How well do first-principles methods describe ThAs8O18 (C2/c)?

Volume. Calculations give 15.34 Å³/atom with r2SCAN meta-GGA. In the lab it is 15.02 Å³/atom (293 K, diffraction).